DFT results

1. Ag₆O₆S (R3̄, rhombohedral): EV93 (remark: doubtful: the gap is so narrow that the bands may be inverted) orientationally averaged effective hole mass (harmonic average) 1.680 m_0
2. Mn₃P (P6₃22, hexagonal): PBEsol (remark: not the ground state) calculated electronic band gap 0.00 eV; vs measured: Mn3P (I-4): band gap 0 eV (a metal, no gap)
3. La₂O₂Si (I4/mmm, tetragonal): MACE-MPA-0 (machine-learned potential) elastic tensor component C11 123.6 GPa, elastic tensor component C12 50.05 GPa, elastic tensor component C13 28.15 GPa, elastic tensor component C33 65.93 GPa, elastic tensor component C44 -7.81 GPa
4. FeHf₄Zn₃ (P4/mmm, tetragonal), spins ferromagnetic: HSE06 (remark: doubtful: it includes the strain energy of another functional's geometry) ΔE_f -0.13 eV per atom
5. AgAu₃In₄O₈ (Imm2, orthorhombic): HLE17 calculated smallest direct gap 0.629 eV
6. Ag₉Cu (C2/m, monoclinic), +2% uniaxial strain along [001]: GFN1-xTB (tight binding) V/N 18.5 Å³ per atom
7. Al₄Ti (I4/m, tetragonal): PET-MAD-S 1.6 (machine-learned potential) elastic tensor component C44 75.76 GPa, VRH Poisson's ratio 0.273
8. Ta2Rh3 (I4/mmm): TM density of states N(E) averaged over approximately E_F ± 0.2 eV 0.638 states/eV per atom
9. MoCu3RuNi3 (Amm2): SevenNet-0 (machine-learned potential) V/N 12.3 Å³ per atom
10. Al₂S₃ (I4₁md, tetragonal), on the lattice of Al2Se3: PBEsol bulk modulus B 20 GPa
11. NbGe7C8 (P3m1): PBEsol+DMFT max. long-lived d moment (PM state) 0.156 Bohr magnetons, largest instantaneous d-shell magnetic moment 1.628 Bohr magnetons, effective mass enhancement 1.081
12. Ag₂GeTe₄Zn (I4̄2m, tetragonal): HSE06 (remark: doubtful) calculated smallest direct gap 0.315 eV